Relaxed structures from a DFT study of interstitial W in MgF2 (P42/mnm)

They can include metastable forms and reference structures, such as a clean host or a free molecule. Learned potentials proposed many of the starting structures, and made any amorphous part.

A periodic cell (52 F, 26 Mg and 1 W atoms, charge +2, net moment 2 μB), relaxed in DD-RSH-CAM with forces of up to 0.18 eV/Å left:
79
Lattice="9.2388 0 -3.0447 0 4.6194 -9.1341 4.6194 9.2388 0" pbc="T T T"
F 10.151 8.378 -10.667
Mg 11.559 11.461 -10.655
F 10.227 12.949 -10.704
F 8.265 5.555 -10.595
Mg 6.932 7.043 -10.644
F 8.341 10.126 -10.633
F 10.68 6.043 -9.188
F 12.459 12.477 -9.168
Mg 5.155 4.5 -9.061
W 2.32 4.631 -9.127
Mg 9.236 4.67 -9.107
F 6.102 6.105 -9.122
F 3.159 7.805 -9.145
F 7.871 7.877 -9.133
Mg 9.297 9.228 -9.109
Mg 4.627 9.252 -9.127
F 6.094 10.7 -9.109
F 10.66 10.671 -9.105
F 8.268 12.318 -8.868
F 0.966 3.85 -7.77
F 3.803 5.362 -7.761
F 8.33 5.563 -7.623
Mg 6.985 7.009 -7.587
F 10.216 8.324 -7.61
F 5.556 8.378 -7.628
F 8.376 10.017 -7.569
F 3.729 10.109 -7.608
F 12.979 10.132 -7.638
Mg 11.636 11.511 -7.576
F 5.75 3.752 -7.46
Mg 2.307 7.09 -7.55
Mg 7.045 11.329 -7.519
F 3.224 3.198 -6.112
F 7.881 3.207 -6.064
Mg 9.185 4.683 -6.106
F 10.631 6.039 -6.112
F 5.993 6.09 -6.107
F 3.277 7.814 -6.081
F 7.861 7.846 -6.053
Mg 4.657 9.222 -6.081
Mg 9.307 9.202 -6.06
F 6.026 10.646 -6.064
F 10.612 10.678 -6.101
Mg 4.668 4.609 -6.048
F 12.743 10.133 -4.706
Mg 2.317 2.323 -4.56
Mg 6.856 2.374 -4.589
F 0.905 3.744 -4.585
F 10.116 3.868 -4.597
F 3.709 5.512 -4.588
F 8.276 5.561 -4.555
Mg 11.507 6.876 -4.578
Mg 6.911 6.964 -4.573
F 5.513 3.752 -4.526
Mg 2.342 6.921 -4.547
F 10.162 8.322 -4.542
F 5.544 8.372 -4.533
F 8.348 10.141 -4.535
Mg 8.716 0.147 -3.104
F 3.227 3.239 -3.057
F 7.832 3.214 -3.06
Mg 9.195 4.657 -3.056
Mg 9.257 9.215 -3.058
Mg 4.585 9.275 -3.072
F 1.409 1.448 -3.008
F 6.033 1.408 -2.997
Mg 4.596 4.662 -3.04
F 10.621 6.008 -3.032
F 5.976 6.071 -3.04
F 3.261 7.795 -3.014
F 7.811 7.842 -2.977
F 12.39 7.78 -3.043
Mg 2.209 2.556 -1.601
Mg 6.945 6.795 -1.571
F 5.524 3.776 -1.512
F 3.697 5.507 -1.493
F 3.668 0.795 -1.351
F 5.451 8.525 -1.358
F 0.986 1.566 -0.253

A periodic cell (52 F, 26 Mg and 1 W atoms, charge +1, net moment 1 μB), relaxed in DD-RSH-CAM with forces of up to 0.18 eV/Å left:
79
Lattice="9.2388 0 -3.0447 0 4.6194 -9.1341 4.6194 9.2388 0" pbc="T T T"
F 10.395 12.979 -10.846
F 8.281 9.961 -10.721
Mg 11.615 11.472 -10.669
Mg 6.888 7.014 -10.647
F 10.221 8.525 -10.595
F 8.108 5.507 -10.469
F 8.23 12.257 -9.655
Mg 5.018 4.447 -9.285
F 6.069 10.673 -9.158
W 2.325 4.621 -9.139
F 5.965 6.089 -9.123
F 3.195 7.813 -9.113
F 7.832 7.851 -9.118
Mg 4.632 9.243 -9.136
Mg 9.231 9.279 -9.114
F 10.631 10.721 -9.127
F 12.474 12.447 -9.122
Mg 9.22 4.703 -9.034
F 10.554 6.162 -9.003
F 1.036 6.226 -8.615
F 5.537 3.752 -7.6
F 0.91 3.912 -7.555
Mg 6.928 6.959 -7.612
F 5.538 8.367 -7.614
F 10.177 8.405 -7.601
F 3.747 10.112 -7.601
F 12.991 10.137 -7.588
F 8.328 10.165 -7.617
Mg 6.909 11.477 -7.568
Mg 11.597 11.529 -7.594
F 3.386 5.543 -7.468
F 8.281 5.517 -7.549
Mg 11.557 6.965 -7.538
Mg 2.265 7.145 -7.44
F 3.214 3.182 -6.089
F 7.86 3.194 -6.084
Mg 4.567 4.633 -6.09
Mg 9.247 4.614 -6.076
F 10.648 6.034 -6.062
F 5.96 6.055 -6.136
F 7.855 7.832 -6.12
Mg 4.66 9.238 -6.057
Mg 9.256 9.252 -6.106
F 6.001 10.671 -6.078
F 10.643 10.672 -6.098
F 3.254 7.884 -5.985
Mg 2.322 2.314 -4.568
Mg 6.906 2.338 -4.588
F 5.512 3.729 -4.594
F 10.175 3.702 -4.565
F 3.676 5.515 -4.566
F 8.326 5.461 -4.581
Mg 6.946 6.902 -4.643
Mg 11.575 6.908 -4.57
F 5.588 8.352 -4.571
F 10.222 8.35 -4.633
F 8.341 10.122 -4.587
F 12.966 10.115 -4.582
F 0.923 3.745 -4.549
F 6.011 5.983 -3.151
F 7.95 7.705 -3.179
F 6.029 1.42 -3.059
F 7.872 3.145 -3.055
F 3.263 3.197 -3.059
Mg 4.604 4.629 -3.08
Mg 9.272 4.588 -3.068
F 10.671 6.015 -3.063
F 12.538 7.777 -3.058
Mg 9.283 9.164 -3.147
F 1.43 1.446 -3.048
F 3.304 7.812 -3
Mg 4.696 9.234 -3.047
Mg 8.865 0.181 -2.897
Mg 7 6.722 -1.697
F 5.877 8.323 -1.669
F 3.735 0.718 -1.582
Mg 2.355 2.39 -1.569
F 5.518 3.755 -1.535
F 3.725 5.5 -1.523

A periodic cell (52 F, 26 Mg and 1 W atoms, charge -1, net moment 5 μB), relaxed in DD-RSH-CAM with forces of up to 0.14 eV/Å left:
79
Lattice="9.2388 0 -3.0447 0 4.6194 -9.1341 4.6194 9.2388 0" pbc="T T T"
Mg 11.539 11.567 -10.907
F 8.361 5.377 -10.662
F 10.14 8.182 -10.739
F 8.492 10.105 -10.656
Mg 7.028 6.863 -10.637
F 10.202 12.896 -10.628
F 11.331 10.134 -9.705
F 3.27 7.792 -9.252
Mg 9.302 4.516 -9.15
F 6.128 5.933 -9.163
F 8.052 7.699 -9.207
Mg 4.722 9.159 -9.199
F 6.165 10.543 -9.23
Mg 4.689 13.795 -9.156
Mg 4.661 4.551 -9.111
F 10.592 5.918 -9.126
F 1.455 5.952 -9.15
Mg 9.482 9.31 -9.125
F 12.546 12.238 -9.139
F 7.845 12.408 -9.146
F 9.811 10.996 -8.273
F 3.988 10.517 -8.042
F 5.829 8.202 -7.922
F 3.633 5.283 -7.656
Mg 7.17 6.868 -7.703
F 8.367 5.362 -7.624
Mg 2.344 6.869 -7.605
F 10.163 8.331 -7.562
Mg 6.976 11.411 -7.639
F 5.557 12.858 -7.64
F 5.692 3.977 -7.502
F 7.999 9.796 -7.402
Mg 11.327 11.599 -7.38
F 12.855 10.359 -7.334
Mg 3.981 10.353 -6.151
F 3.274 3.056 -6.097
Mg 9.293 4.531 -6.079
F 10.645 5.98 -6.128
W 4.535 7.785 -6.101
Mg 9.211 9.163 -6.062
F 7.803 3.233 -5.987
Mg 4.549 4.55 -6.045
F 6.017 6.005 -5.983
F 7.947 7.602 -6.048
F 5.874 10.787 -6.043
F 10.598 10.594 -5.866
Mg 11.585 6.865 -4.653
F 10.194 3.629 -4.589
F 5.565 3.651 -4.558
Mg 2.334 6.894 -4.611
F 10.137 8.263 -4.557
Mg 2.344 2.233 -4.549
Mg 6.985 2.249 -4.489
F 0.944 3.643 -4.543
F 3.652 5.269 -4.474
F 8.415 5.405 -4.543
Mg 7.11 6.813 -4.473
F 8.303 10.027 -4.521
F 13.039 10.131 -4.542
F 5.846 8.254 -4.267
F 10.672 5.972 -3.187
F 12.399 7.919 -3.188
F 6.08 1.332 -3.002
F 1.429 1.366 -3.027
F 3.285 3.078 -3.037
F 7.882 3.146 -3.024
Mg 4.684 4.511 -3.035
Mg 9.315 4.517 -3.04
F 6.143 5.899 -3.02
F 8.014 7.701 -2.975
F 3.235 7.814 -2.989
Mg 4.651 9.184 -3.037
Mg 9.289 9.194 -3.034
F 5.607 3.621 -1.567
F 3.778 5.459 -1.587
F 3.771 0.817 -1.515
Mg 2.359 2.223 -1.526
Mg 7.02 6.865 -1.52
F 5.58 8.267 -1.514

A periodic cell (52 F, 26 Mg and 1 W atoms, charge -2, net moment 4 μB), relaxed in DD-RSH-CAM with forces of up to 0.29 eV/Å left:
79
Lattice="9.2388 0 -3.0447 0 4.6194 -9.1341 4.6194 9.2388 0" pbc="T T T"
Mg 11.554 11.542 -10.809
F 8.341 5.378 -10.678
F 10.13 8.151 -10.736
F 8.48 10.093 -10.666
F 10.246 12.931 -10.702
Mg 7.019 6.853 -10.624
F 11.3 10.045 -9.656
Mg 9.274 4.47 -9.161
F 6.163 5.888 -9.155
F 1.392 5.96 -9.165
F 8.052 7.717 -9.197
F 3.258 7.763 -9.233
F 6.128 10.494 -9.229
F 7.732 12.341 -9.194
Mg 4.682 4.33 -9.065
F 10.529 5.873 -9.126
Mg 4.704 9.108 -9.128
Mg 9.488 9.366 -9.139
F 12.5 12.257 -9.128
F 9.919 11.448 -8.601
F 3.957 10.473 -7.988
F 5.877 8.204 -7.87
F 3.456 5.1 -7.793
Mg 7.203 6.855 -7.681
F 5.503 12.845 -7.666
F 8.402 5.353 -7.632
Mg 2.371 6.816 -7.558
F 10.223 8.41 -7.589
Mg 6.903 11.418 -7.646
F 8.235 9.981 -7.547
Mg 11.378 11.765 -7.434
F 5.656 4.1 -7.306
F 12.824 10.419 -7.323
F 3.217 3.055 -6.096
Mg 9.322 4.554 -6.069
F 10.608 6.035 -6.096
W 4.611 7.52 -6.065
F 8.078 7.738 -6.073
Mg 9.287 9.23 -6.078
Mg 3.966 10.034 -6.117
F 5.88 10.771 -6.061
F 7.827 3.287 -5.962
Mg 4.324 4.667 -6.026
F 6.369 6.122 -6.033
F 10.575 10.711 -5.979
F 10.221 3.627 -4.59
Mg 2.354 6.876 -4.641
Mg 11.59 6.869 -4.617
F 12.98 10.129 -4.568
Mg 2.321 2.22 -4.544
Mg 6.951 2.303 -4.517
F 0.928 3.617 -4.524
F 5.524 3.698 -4.548
F 8.486 5.438 -4.512
Mg 7.215 6.875 -4.484
F 10.185 8.327 -4.549
F 8.327 10.049 -4.539
F 3.43 5.1 -4.328
F 5.908 8.251 -4.273
F 10.686 5.972 -3.136
F 12.408 7.886 -3.15
Mg 4.625 9.171 -3.105
F 1.416 1.339 -3.022
F 6.059 1.382 -3.029
F 3.307 2.983 -2.993
F 7.873 3.157 -3.029
Mg 4.658 4.489 -3.007
Mg 9.341 4.494 -3.032
F 6.15 5.89 -3.046
F 8.039 7.707 -2.95
F 3.221 7.812 -2.97
Mg 9.299 9.221 -3.023
F 3.765 0.758 -1.485
Mg 2.365 2.167 -1.501
F 5.599 3.61 -1.535
F 3.771 5.44 -1.549
Mg 6.958 6.829 -1.549
F 5.53 8.256 -1.543
Mg 4.649 9.182 -0.051

A periodic cell (52 F, 26 Mg and 1 W atoms, charge -3, net moment 1 μB), relaxed in DD-RSH-CAM with forces of up to 0.11 eV/Å left:
79
Lattice="9.2388 0 -3.0447 0 4.6194 -9.1341 4.6194 9.2388 0" pbc="T T T"
F 9.659 5.966 -10.926
F 10.24 12.724 -10.798
F 8.277 10.15 -10.676
Mg 11.551 11.35 -10.683
Mg 6.53 6.907 -10.525
F 7.597 5.219 -10.22
F 9.904 8.418 -10.244
Mg 9.243 4.876 -9.248
Mg 4.736 8.858 -9.15
Mg 4.835 13.839 -9.175
Mg 6.099 4.467 -9.131
W 4.098 6.054 -9.135
F 1.757 8.048 -9.099
F 5.944 10.515 -9.119
F 10.54 10.583 -9.065
F 7.618 12.314 -9.091
F 7.66 7.878 -9.035
Mg 8.975 9.316 -8.984
F 12.2 12.338 -9.04
F 10.522 6.189 -8.762
F 8.144 5.523 -7.652
Mg 6.521 6.894 -7.647
Mg 6.794 11.507 -7.586
F 5.36 12.832 -7.559
Mg 11.544 7.054 -7.487
F 10.095 8.445 -7.483
F 3.671 10.061 -7.547
F 12.908 10.094 -7.531
F 8.228 10.169 -7.454
Mg 11.466 11.337 -7.502
F 5.543 3.455 -7.442
Mg 1.965 7.068 -7.437
F 5.728 8.606 -7.313
F 3.242 5.579 -7.231
Mg 4.591 4.664 -6.203
Mg 9.08 4.732 -6.201
F 3.142 3.228 -6.101
F 7.747 3.178 -6.119
F 10.582 6.111 -6.043
F 7.859 7.786 -6.001
F 12.438 7.899 -6.003
F 3.124 7.952 -5.961
Mg 9.168 9.206 -5.99
Mg 4.573 9.269 -6.016
F 5.897 10.743 -5.999
F 5.987 6.045 -5.898
F 10.661 10.53 -5.947
F 9.926 3.705 -4.944
F 0.77 3.817 -4.687
Mg 2.248 2.395 -4.596
F 5.472 3.737 -4.618
F 3.695 5.641 -4.568
F 8.272 10.151 -4.6
F 8.443 0.92 -4.519
Mg 6.949 2.36 -4.529
F 8.306 5.52 -4.519
Mg 11.558 6.909 -4.518
Mg 6.96 6.966 -4.518
F 10.128 8.3 -4.513
F 5.519 8.382 -4.512
F 6.047 1.386 -3.152
F 3.084 3.433 -3.21
F 1.316 1.491 -3.148
F 7.892 3.161 -3.062
Mg 4.583 4.729 -3.129
F 10.632 5.965 -3.074
F 5.974 6.139 -3.087
Mg 9.322 4.464 -3.013
F 12.506 7.787 -3.04
F 7.832 7.858 -2.995
Mg 9.293 9.212 -3
Mg 4.661 9.261 -3.002
F 3.678 1.231 -2.071
F 5.731 3.983 -1.838
Mg 2.214 2.567 -1.65
F 3.663 5.516 -1.582
F 5.464 8.216 -1.577
Mg 6.882 6.857 -1.499
F 1.95 0.994 -0.486

A periodic cell (52 F, 26 Mg and 1 W atoms), relaxed in DD-RSH-CAM with forces of up to 0.25 eV/Å left:
79
Lattice="9.2388 0 -3.0447 0 4.6194 -9.1341 4.6194 9.2388 0" pbc="T T T"
Mg 8.933 4.76 -12.037
F 10.422 13.011 -10.83
Mg 6.885 6.991 -10.651
F 8.279 9.965 -10.728
Mg 11.618 11.495 -10.665
F 10.224 8.522 -10.588
F 8.082 5.476 -10.486
F 8.256 12.305 -9.793
Mg 4.952 4.486 -9.279
F 6.083 10.59 -9.161
W 2.325 4.618 -9.14
F 5.974 6.095 -9.115
F 7.83 7.848 -9.119
F 3.181 7.896 -9.11
Mg 4.632 9.243 -9.136
Mg 9.221 9.29 -9.12
F 10.633 10.721 -9.132
F 12.462 12.45 -9.101
Mg 9.214 4.713 -9.031
F 10.541 6.171 -8.962
F 1.011 6.182 -8.48
F 5.558 3.755 -7.608
Mg 6.919 6.954 -7.61
F 5.518 8.347 -7.602
F 10.156 8.413 -7.597
F 3.757 10.14 -7.597
F 8.325 10.2 -7.629
F 12.99 10.15 -7.586
Mg 11.587 11.538 -7.592
Mg 6.889 11.565 -7.596
F 0.855 3.862 -7.476
F 8.282 5.519 -7.534
Mg 11.558 6.973 -7.543
Mg 2.3 7.135 -7.457
F 3.443 5.605 -7.356
F 7.861 3.195 -6.08
Mg 4.557 4.631 -6.098
Mg 9.265 4.596 -6.066
F 5.986 6.038 -6.125
F 10.658 6.026 -6.055
F 7.845 7.841 -6.127
Mg 4.66 9.258 -6.059
Mg 9.238 9.271 -6.115
F 6.019 10.668 -6.093
F 10.642 10.672 -6.101
F 3.231 3.177 -6.039
F 3.228 7.93 -5.976
Mg 2.322 2.314 -4.568
Mg 6.916 2.329 -4.589
F 5.513 3.717 -4.596
F 10.178 3.667 -4.552
F 8.346 5.454 -4.584
Mg 6.944 6.894 -4.639
Mg 11.584 6.912 -4.571
F 5.574 8.34 -4.594
F 10.221 8.348 -4.647
F 8.347 10.12 -4.596
F 12.946 10.113 -4.573
F 0.917 3.747 -4.541
F 3.69 5.527 -4.543
F 6.036 5.938 -3.16
F 7.961 7.697 -3.22
F 6.041 1.417 -3.08
F 1.413 1.45 -3.097
Mg 4.604 4.609 -3.078
Mg 9.282 4.577 -3.061
F 10.673 6.019 -3.063
F 12.53 7.772 -3.067
Mg 9.289 9.153 -3.15
F 7.87 3.146 -3.05
F 3.244 3.199 -3.044
F 3.278 7.828 -3.012
Mg 4.706 9.236 -3.04
F 5.818 8.261 -1.781
F 3.791 0.768 -1.661
Mg 6.964 6.733 -1.679
Mg 2.376 2.302 -1.54
F 5.507 3.726 -1.54
F 3.746 5.52 -1.535

A periodic cell (52 F, 26 Mg and 1 W atoms, charge -2, net moment 2 μB), relaxed in DD-RSH-CAM with forces of up to 0.10 eV/Å left:
79
Lattice="9.2388 0 -3.0447 0 4.6194 -9.1341 4.6194 9.2388 0" pbc="T T T"
Mg 11.588 11.569 -10.756
F 8.371 5.421 -10.697
F 10.072 8.215 -10.745
F 8.456 10.162 -10.668
F 10.222 12.931 -10.7
Mg 7.027 6.868 -10.632
F 11.285 10.04 -9.636
F 3.212 7.807 -9.306
Mg 9.296 4.506 -9.168
F 10.601 5.901 -9.181
F 8.058 7.766 -9.219
F 6.126 10.519 -9.225
F 6.214 5.879 -9.148
F 1.427 5.95 -9.143
Mg 4.687 9.101 -9.101
Mg 9.441 9.418 -9.126
F 12.423 12.388 -9.117
F 7.706 12.458 -9.097
Mg 4.721 4.394 -9.038
F 9.889 11.426 -8.626
F 5.881 8.173 -7.895
F 3.97 10.45 -7.917
F 8.489 5.418 -7.652
F 3.778 5.524 -7.718
Mg 7.272 6.895 -7.688
F 5.491 12.839 -7.651
Mg 2.32 6.99 -7.601
F 10.21 8.428 -7.597
Mg 6.841 11.377 -7.615
F 8.218 9.986 -7.537
Mg 11.412 11.723 -7.496
F 12.842 10.335 -7.418
F 5.619 4.009 -7.271
W 4.633 7.186 -6.174
Mg 3.856 9.629 -6.158
F 3.165 3.058 -6.115
Mg 9.324 4.567 -6.084
F 6.521 6.028 -6.111
F 10.61 6.045 -6.067
F 8.064 7.783 -6.055
Mg 9.296 9.237 -6.071
F 7.844 3.261 -6
F 5.877 10.655 -6.048
F 10.602 10.702 -6
Mg 4.392 4.514 -5.888
Mg 2.273 2.182 -4.556
F 10.186 3.62 -4.595
Mg 2.403 6.905 -4.612
Mg 11.577 6.873 -4.584
F 13 10.129 -4.581
Mg 6.979 2.287 -4.53
F 0.916 3.599 -4.54
F 5.527 3.656 -4.495
F 8.484 5.467 -4.516
Mg 7.16 6.866 -4.506
F 10.185 8.338 -4.531
F 8.338 10.069 -4.545
F 5.758 8.176 -4.439
F 3.38 5.027 -4.278
F 10.689 5.989 -3.097
F 12.429 7.884 -3.123
Mg 4.612 9.134 -3.136
F 6.077 1.377 -3.029
F 3.287 2.941 -2.999
F 7.863 3.182 -3.044
Mg 4.638 4.491 -2.962
Mg 9.311 4.545 -3.044
F 6.147 5.907 -3.021
F 7.96 7.768 -2.981
Mg 9.293 9.233 -3.017
F 6.028 10.518 -3.036
F 3.216 7.816 -2.927
F 5.539 8.269 -1.556
F 3.771 0.769 -1.467
Mg 2.341 2.152 -1.519
F 5.59 3.606 -1.518
F 3.771 5.456 -1.514
Mg 6.97 6.884 -1.517
Mg 4.66 9.188 -0.048

A periodic cell (52 F, 26 Mg and 1 W atoms, charge -1, net moment 3 μB), relaxed in DD-RSH-CAM with forces of up to 0.11 eV/Å left:
79
Lattice="9.2388 0 -3.0447 0 4.6194 -9.1341 4.6194 9.2388 0" pbc="T T T"
Mg 11.562 11.543 -10.861
F 8.38 5.396 -10.656
F 10.106 8.157 -10.683
F 8.508 10.132 -10.665
F 10.183 12.865 -10.691
Mg 7.012 6.848 -10.633
F 11.362 10.047 -9.7
Mg 9.327 4.505 -9.154
F 6.18 5.801 -9.204
F 7.943 7.704 -9.154
F 3.211 7.809 -9.207
Mg 4.669 9.164 -9.194
F 6.178 10.478 -9.194
F 7.774 12.42 -9.159
Mg 4.692 4.43 -9.097
F 10.632 5.916 -9.121
F 1.439 5.953 -9.147
Mg 9.509 9.421 -9.122
F 12.55 12.221 -9.136
F 9.886 11.242 -8.49
F 5.547 7.892 -7.967
F 3.998 10.541 -8.044
F 3.644 5.313 -7.713
Mg 7.14 6.758 -7.696
F 5.551 12.881 -7.658
F 8.417 5.352 -7.628
Mg 2.359 6.877 -7.584
F 10.185 8.383 -7.596
Mg 6.964 11.465 -7.631
F 8.136 9.926 -7.48
F 5.707 4.039 -7.409
Mg 11.371 11.681 -7.417
F 12.834 10.393 -7.317
F 3.29 3.14 -6.093
Mg 9.328 4.531 -6.067
F 10.645 6.001 -6.132
W 4.71 7.718 -6.077
F 7.9 7.714 -6.06
Mg 9.227 9.188 -6.074
Mg 4.04 10.223 -6.141
F 5.936 10.86 -6.062
F 7.822 3.263 -5.968
Mg 4.535 4.653 -6.029
F 6.261 5.969 -5.992
F 10.573 10.655 -5.942
Mg 2.364 2.266 -4.555
F 10.205 3.602 -4.584
F 5.546 3.673 -4.552
Mg 2.346 6.93 -4.632
Mg 11.57 6.875 -4.642
F 10.118 8.273 -4.568
F 8.385 0.906 -4.54
Mg 6.958 2.278 -4.508
F 0.966 3.649 -4.526
F 8.491 5.425 -4.524
Mg 7.155 6.771 -4.454
F 8.307 10.052 -4.539
F 3.666 5.332 -4.42
F 5.553 7.933 -4.187
F 10.696 5.953 -3.168
F 12.38 7.928 -3.179
F 1.449 1.305 -3.057
F 6.066 1.346 -3.025
F 3.277 3.079 -3.02
F 7.867 3.155 -3.02
Mg 4.687 4.503 -3.015
Mg 9.338 4.487 -3.019
F 6.21 5.812 -2.987
F 3.179 7.843 -3.012
F 7.932 7.752 -2.991
Mg 4.588 9.213 -3.029
Mg 9.283 9.202 -3.036
F 3.781 5.477 -1.587
F 3.779 0.804 -1.502
Mg 2.363 2.188 -1.512
F 5.563 3.589 -1.539
Mg 6.982 6.844 -1.511
F 5.529 8.252 -1.515
Mg 4.668 9.191 -0.025

A periodic cell (52 F and 26 Mg atoms), relaxed in HSE06 with forces of up to 0.13 eV/Å left:
78
Lattice="9.2388 0 -3.0447 0 4.6194 -9.1341 4.6194 9.2388 0" pbc="T T T"
F 8.302 5.518 -10.652
Mg 6.915 6.935 -10.652
F 8.296 10.14 -10.659
Mg 11.537 11.554 -10.655
F 10.151 12.969 -10.659
F 10.146 8.346 -10.649
Mg 4.609 4.622 -9.129
Mg 9.225 4.624 -9.128
F 1.373 6.041 -9.131
F 5.996 6.038 -9.129
F 10.616 6.037 -9.131
F 3.218 7.835 -9.131
F 7.834 7.832 -9.129
Mg 4.608 9.247 -9.128
Mg 9.219 9.25 -9.127
F 5.993 10.662 -9.129
F 10.6 10.671 -9.13
F 7.845 12.448 -9.131
F 12.449 12.445 -9.135
F 0.905 3.73 -7.609
F 5.534 3.734 -7.605
F 3.683 5.52 -7.61
F 8.305 5.524 -7.606
Mg 2.295 6.937 -7.609
Mg 6.916 6.936 -7.605
Mg 11.535 6.939 -7.61
F 5.529 8.349 -7.607
F 10.145 8.348 -7.609
F 3.683 10.145 -7.608
F 8.3 10.141 -7.6
F 12.923 10.144 -7.612
Mg 6.918 11.558 -7.61
Mg 11.539 11.557 -7.606
F 3.218 3.218 -6.086
F 7.838 3.215 -6.083
Mg 4.605 4.63 -6.083
Mg 9.226 4.628 -6.085
F 5.992 6.043 -6.082
F 10.616 6.039 -6.087
F 3.22 7.831 -6.088
F 7.839 7.834 -6.082
Mg 4.608 9.244 -6.086
Mg 9.228 9.248 -6.084
F 5.993 10.661 -6.087
F 10.618 10.658 -6.084
Mg 2.295 2.318 -4.565
Mg 6.917 2.316 -4.563
F 0.905 3.728 -4.562
F 5.527 3.728 -4.563
F 10.146 3.729 -4.562
F 3.684 5.525 -4.561
F 8.304 5.523 -4.561
Mg 6.917 6.937 -4.562
Mg 11.536 6.936 -4.565
F 5.529 8.349 -4.562
F 10.147 8.347 -4.561
F 8.306 10.148 -4.563
F 12.925 10.142 -4.563
Mg 9.226 0.008 -3.042
F 1.377 1.418 -3.041
F 5.995 1.419 -3.04
F 3.216 3.216 -3.041
F 7.837 3.212 -3.04
Mg 4.606 4.627 -3.041
Mg 9.226 4.624 -3.039
F 5.994 6.039 -3.04
F 10.615 6.04 -3.042
F 3.218 7.834 -3.041
F 7.838 7.834 -3.04
F 12.458 7.83 -3.04
Mg 4.606 9.246 -3.042
Mg 9.224 9.248 -3.041
F 3.684 0.903 -1.515
Mg 2.296 2.318 -1.517
F 5.527 3.73 -1.518
F 3.687 5.525 -1.516
Mg 6.916 6.937 -1.518
F 5.53 8.351 -1.519

A periodic cell (52 F, 26 Mg and 1 W atoms, charge +5, net moment 1 μB), relaxed in HSE06:
79
Lattice="9.2388 0 -3.0447 0 4.6194 -9.1341 4.6194 9.2388 0" pbc="T T T"
F 8.093 5.432 -10.825
F 10.271 13.049 -10.666
Mg 7.047 7.164 -10.615
F 10.347 8.392 -10.639
F 8.495 10.047 -10.594
Mg 11.544 11.436 -10.59
Mg 9.172 4.671 -9.172
Mg 4.803 4.768 -9.187
F 1.383 6.142 -9.227
F 10.501 6.109 -9.201
F 5.964 6.275 -9.239
F 12.497 12.461 -9.202
Mg 0.12 4.689 -9.146
F 3.402 7.753 -9.064
F 8.012 7.846 -9.076
Mg 9.426 9.204 -9.052
F 10.619 10.715 -9.055
Mg 4.61 9.238 -8.981
F 5.883 10.769 -8.956
F 3.58 5.357 -7.776
F 5.497 3.76 -7.7
F 8.192 5.496 -7.656
Mg 6.926 7.003 -7.653
Mg 11.564 11.722 -7.664
F 0.988 3.806 -7.64
Mg 2.37 6.907 -7.583
F 8.278 10.143 -7.598
F 12.811 10.123 -7.555
F 5.617 8.46 -7.492
F 3.671 10.096 -7.515
F 10.393 8.506 -7.394
Mg 6.785 11.455 -7.419
Mg 4.53 4.62 -6.187
F 5.862 6.074 -6.245
F 3.285 3.092 -6.09
F 7.881 3.185 -6.104
Mg 9.172 4.655 -6.141
F 10.508 6.058 -6.116
F 7.874 7.756 -6.09
Mg 11.975 9.305 -6.078
F 3.319 7.724 -6
Mg 4.566 9.247 -5.973
Mg 9.063 9.267 -6.016
F 10.597 10.722 -6.017
F 5.956 10.657 -5.872
Mg 6.908 6.638 -4.772
F 10.489 8.512 -4.722
F 0.89 3.828 -4.599
F 5.557 3.925 -4.627
F 10.226 3.868 -4.621
F 3.541 5.363 -4.642
Mg 11.546 6.688 -4.615
Mg 2.244 6.783 -4.611
Mg 2.276 2.553 -4.545
Mg 6.936 2.642 -4.514
F 8.263 5.361 -4.546
F 5.933 8.418 -4.29
F 8.004 9.964 -4.255
F 12.535 10.09 -4.347
F 8.17 7.724 -3.493
F 5.941 6.119 -3.155
Mg 4.55 4.675 -3.115
F 3.308 7.532 -3.058
F 12.471 7.844 -3.08
F 1.439 1.484 -2.967
F 5.906 1.81 -2.968
F 3.303 3.192 -3.011
F 7.99 3.262 -3.007
Mg 9.379 4.617 -3.022
F 10.632 6.1 -3.035
Mg 11.112 9.272 -3.016
W 7.025 9.023 -2.777
F 5.401 8.725 -1.843
F 3.511 0.84 -1.576
F 5.841 4.141 -1.474
F 3.711 5.384 -1.461
Mg 6.741 5.959 -1.462
Mg 2.359 2.625 -1.419
F 7.43 7.851 -1.234

A periodic cell (52 F, 26 Mg and 1 W atoms, net moment 2 μB), relaxed in HSE06:
79
Lattice="9.2388 0 -3.0447 0 4.6194 -9.1341 4.6194 9.2388 0" pbc="T T T"
Mg 8.932 4.67 -11.988
F 10.354 12.971 -10.849
Mg 6.896 6.992 -10.671
F 8.28 9.969 -10.746
F 10.223 8.518 -10.57
Mg 11.606 11.494 -10.644
F 8.148 5.515 -10.466
F 8.218 12.23 -9.586
Mg 4.95 4.579 -9.329
F 6.052 10.613 -9.185
W 2.318 4.623 -9.136
F 6.028 6.12 -9.082
F 3.212 7.873 -9.086
F 7.842 7.873 -9.124
Mg 4.632 9.243 -9.135
Mg 9.19 9.31 -9.114
F 10.606 10.685 -9.123
F 7.664 3.295 -9.043
Mg 9.168 4.654 -9.006
F 10.554 6.101 -9.032
F 1.043 6.257 -8.682
F 5.48 3.757 -7.617
Mg 6.948 6.976 -7.596
Mg 11.539 6.957 -7.558
F 5.533 8.353 -7.599
F 10.152 8.391 -7.611
F 3.738 10.124 -7.575
F 8.281 10.211 -7.615
F 12.966 10.161 -7.582
Mg 11.52 11.543 -7.585
Mg 6.766 11.559 -7.565
F 8.305 5.548 -7.502
F 3.443 5.561 -7.501
Mg 2.278 7.137 -7.468
F 5.11 12.683 -7.333
F 3.185 3.218 -6.075
F 7.862 3.208 -6.094
Mg 4.57 4.623 -6.105
Mg 9.279 4.582 -6.055
F 5.974 6.045 -6.121
F 10.653 6.002 -6.08
F 7.85 7.865 -6.101
Mg 9.224 9.285 -6.127
F 10.641 10.659 -6.088
F 3.245 7.884 -5.985
Mg 4.652 9.235 -6.042
F 6.055 10.57 -6.027
F 10.198 8.318 -4.68
Mg 2.323 2.314 -4.569
Mg 6.983 2.324 -4.598
F 5.537 3.706 -4.599
F 10.222 3.655 -4.567
F 3.696 5.549 -4.587
F 8.351 5.475 -4.571
Mg 6.964 6.91 -4.624
Mg 11.555 6.891 -4.585
F 5.568 8.317 -4.551
F 13.023 10.11 -4.565
F 8.371 10.168 -4.602
F 0.894 3.699 -4.535
F 6.019 5.982 -3.152
Mg 9.336 9.213 -3.175
F 6.222 1.33 -3.139
F 1.46 1.409 -3.063
F 7.897 3.182 -3.058
F 3.208 3.297 -3.11
Mg 4.612 4.631 -3.095
Mg 9.313 4.557 -3.068
F 10.661 5.993 -3.058
F 12.475 7.747 -3.098
F 7.95 7.766 -3.149
F 3.29 7.822 -3.016
Mg 4.695 9.244 -3.032
F 4.158 1.187 -1.805
Mg 6.986 6.73 -1.669
Mg 2.499 2.306 -1.571
F 5.527 3.743 -1.561
F 5.819 8.304 -1.636
F 3.731 5.514 -1.538
